First-principles data

PbHfO3 in Pbam was studied in BEEF-vdW, where its elastic stiffness constant C<sub>33</sub> equals 241 GPa, its elastic stiffness constant C<sub>44</sub> equals 73.5 GPa and its elastic stiffness constant C<sub>66</sub> equals 79.1 GPa.
Within LAK, rock-salt potassium chloride is found to have an elastic stiffness constant C<sub>33</sub> of 58.2 GPa, an elastic stiffness constant C<sub>44</sub> of 6.8 GPa and an elastic stiffness constant C<sub>66</sub> of 6.8 GPa. Experimentally, it has a C44 of 6.29 GPa (single crystal, 300 K).
B2 CoAl in Pm-3m was studied in rev-vdW-DF2, where its elastic stiffness constant C<sub>33</sub> equals 312 GPa, its elastic stiffness constant C<sub>44</sub> equals 144 GPa and its elastic stiffness constant C<sub>66</sub> equals 144 GPa.
spodumene (LiAlSi<sub>2</sub>O<sub>6</sub>) was studied in rev-vdW-DF2, where its elastic stiffness constant C<sub>33</sub> equals 265 GPa, its elastic stiffness constant C<sub>44</sub> equals 95.8 GPa and its elastic stiffness constant C<sub>66</sub> equals 78.3 GPa.
Within GGA-PBE, manganese aluminate spinel in Fd-3m is found to have an elastic stiffness constant C<sub>33</sub> of 253 GPa, an elastic stiffness constant C<sub>44</sub> of 92.6 GPa and an elastic stiffness constant C<sub>66</sub> of 92.6 GPa. In experiments on it, the C44 is 124.9 GPa (single crystal, Brillouin scattering).
Within AM05, CaZn<sub>2</sub> in Imma is found to have an elastic stiffness constant C<sub>33</sub> of 72.9 GPa, an elastic stiffness constant C<sub>44</sub> of 23.8 GPa and an elastic stiffness constant C<sub>66</sub> of 17.6 GPa.
rock-salt strontium oxide in Fm-3m was studied in rVV10, where its elastic stiffness constant C<sub>33</sub> equals 177 GPa, its elastic stiffness constant C<sub>44</sub> equals 53.8 GPa and its elastic stiffness constant C<sub>66</sub> equals 53.8 GPa. Measurements on SrO (Fm-3m) find a C44 of 59 GPa (cubic, single crystal, 300 K).
beta-GaS in P63/mmc was studied in optB86b-vdW, where its elastic stiffness constant C<sub>33</sub> equals 37.2 GPa, its elastic stiffness constant C<sub>44</sub> equals 10.3 GPa and its elastic stiffness constant C<sub>66</sub> equals 40.8 GPa. Measurements on it find a C33 of 38 GPa (Brillouin scattering by Polian et al.), a C44 of 9.8 GPa (Brillouin scattering by Polian et al.) and a C66 of 44.3 GPa (Brillouin scattering by Polian et al.).